[r2SCAN] Li5BaCu4 (P6mm): cell volume per atom = 20.5 Å³ per atom
[r2SCAN] GaAl2 (R-3m): cell volume per atom = 16.6 Å³ per atom
[r2SCAN+rVV10] tetragonal bismuthyl iodide: cell volume per atom = 24.5 Å³ per atom [experiment: volume = 24.34 Å³/atom (295 K, diffraction)]
[rev-vdW-DF2] Li3Al2 (R-3m): cell volume per atom = 16.0 Å³ per atom
[r2SCAN+D4] SbOF (antimony(III) oxyfluoride) (P2_12_12_1): cell volume per atom = 16.7 Å³ per atom [experiment: SbOF (Pnma): volume = 16.62 Å³/atom (diffraction)]
[PBEsol] Na3SrNiGe (P4/nmm): cell volume per atom = 29.2 Å³ per atom
[r2SCAN+rVV10] Sr(OH)2 (P-3m1): cell volume per atom = 12.4 Å³ per atom
[r2SCAN] WO3 (tungstic oxide) (P2_1/c): cell volume per atom = 13.5 Å³ per atom [experiment: WO3 (P4/nmm): volume = 13.83 Å³/atom (diffraction)]
[r2SCAN] Ba2PbTiO6 (R-3m): cell volume per atom = 14.2 Å³ per atom
[r2SCAN] Ce4MgRh6Ge6 (Im-3m): cell volume per atom = 19.1 Å³ per atom
[r2SCAN+rVV10] KYCdTe3 (P6_3mc): cell volume per atom = 35.0 Å³ per atom
[r2SCAN+rVV10] NaBe2As2 (I4/mmm): cell volume per atom = 17.1 Å³ per atom